Cr3AlB4 (Pmmm): calculated and measured properties

### Volume
| source | value | notes |
|---|---|---|
| SevenNet-l3i5 (machine-learned potential) | 8.733 Å³/atom | calculated |
| GGA-PBEsol | 8.512 Å³/atom | calculated |
| DFT-LDA | 8.273 Å³/atom | calculated |
| r²SCAN | 8.73 Å³/atom | calculated |
| PET-OMat-S (machine-learned potential) | 8.722 Å³/atom | calculated |
| GGA-PBE | 8.72 Å³/atom | calculated |
| lab | 8.83 Å³/atom | diffraction |